{"formula": "Fe3Co3Pt2", "sg": "Pmmm", "xc": "GGA-PBEsol", "density of states within about 0.2 eV of the Fermi level [states/eV per atom]": 0.982, "spin polarisation near the Fermi level [%]": -56.04, "largest spin moment on one atom [μB]": 2.789}
{"formula": "Ga7AlP3As5", "sg": "Cm", "case": "+0.8% biaxial strain in the (001) plane", "xc": "GGA-PBEsol", "volume [Å³ per atom]": 22}
{"formula": "Sc₂SnTe₄", "sg": "R3̄m", "xc": "rVV10", "bulk modulus [GPa]": 33}
{"formula": "B2 CuGd", "measured": "volume 21.47 Å³/atom (diffraction)", "xc": "GGA-PBEsol", "volume [Å³ per atom]": 20}
{"formula": "VW", "sg": "Cmmm", "xc": "r²SCAN", "density of states at the Fermi level [states/eV per atom]": 0.902, "mean Fermi velocity [10⁵ m/s]": 4.996}
{"formula": "N₄VWZr₂", "sg": "Cm", "xc": "r²SCAN+rVV10", "density of states within about 0.2 eV of the Fermi level [states/eV per atom]": 0.392}
{"formula": "AlN₃NbZr", "sg": "I4mm", "xc": "r²SCAN", "remark": "doubtful: it includes the strain energy of another functional's geometry", "formation energy [eV per atom]": -1.4}
{"formula": "CuKN₂V", "sg": "P4̄m2", "case": "-1.5% equibiaxial strain in (001)", "xc": "GGA-PBEsol", "density of states within about 0.2 eV of the Fermi level [states/eV per atom]": 0.420, "energy relative to the unstrained cell [meV/atom]": 4.933, "mean in-plane stress, positive in tension [GPa]": -3.724}